PBEsol run on Ni₃Pd₂IrSi₃ (Amm2, orthorhombic) finished: volume = 12 Å³/atom
PET-MAD-S 1.6 (machine-learned potential) run on Nb₂SC MAX phase (P6₃/mmc, hexagonal) finished: volume = 14 Å³/atom
PBE run on Ga₉Rb₂Cs (I4̄m2, tetragonal) finished: volume = 27 Å³/atom
PBE run on hR6-calcium disilicide finished: volume = 22 Å³/atom; vs expt.: CaSi2 (P-3m1): volume 22.25 Å³/atom (diffraction)
r2SCAN run on SnSi₃ (Cmcm, orthorhombic) finished: volume = 23 Å³/atom
PET-OMat-S (machine-learned potential) run on IrMn₃ (P6₃/mmc, hexagonal) finished: volume = 12 Å³/atom
PBE+D3(BJ) run on PdNb2S6 (C2/m) finished: volume = 18 Å³/atom
PET-OMAD-S+D3(BJ) (machine-learned potential) run on Sb₈Se₅S₇ (Pm, monoclinic) finished: volume = 23 Å³/atom
MACE-MPA-0 (machine-learned potential) run on GaScO₃ (R3̄, rhombohedral) finished: volume = 11 Å³/atom
MACE-MPA-0 (machine-learned potential) run on AlScGaIn₃N₆ (Cm, monoclinic) finished: volume = 14 Å³/atom
PBEsol run on FeCo3 (Fm-3m) finished: volume = 11 Å³/atom
PBEsol run on Ni₄Ti₄SiGe₃ (P4̄3m, cubic) finished: volume = 14 Å³/atom
PBEsol run on PNbS4 (I-4) finished: volume = 25 Å³/atom
PBE run on Si₂GeO₆ (C222, orthorhombic) finished: volume = 15 Å³/atom
MACE-MPA-0 (machine-learned potential) run on In₃ScO₆ (Pc, monoclinic) finished: volume = 12 Å³/atom
PET-MAD-S 1.6 (machine-learned potential) run on PtSrSi (P2₁3, cubic) finished: volume = 23 Å³/atom
PBEsol run on In2GaAl3P3As3 (Cm) finished: volume = 23 Å³/atom
PBE run on AgNaK₄Cl₆ (Cmmm, orthorhombic) finished: volume = 29 Å³/atom
PBE+U run on Ag₃CuO₂ (R3̄m, rhombohedral) finished: volume = 17 Å³/atom
SevenNet-l3i5 (machine-learned potential) run on Co₆Ir (R3̄, rhombohedral) finished: volume = 11 Å³/atom
SevenNet-0 (machine-learned potential) run on YCuOS (R3m, rhombohedral) finished: volume = 17 Å³/atom
MACE-MPA-0+D3(BJ) (machine-learned potential) run on BiSb₃Te₆ (Pm, monoclinic) finished: volume = 32 Å³/atom
PBE+D3(BJ) run on BiSbTe3 (R3m) finished: volume = 33 Å³/atom
r2SCAN run on NiPtSi₂ (Pmn2₁, orthorhombic) finished: volume = 14 Å³/atom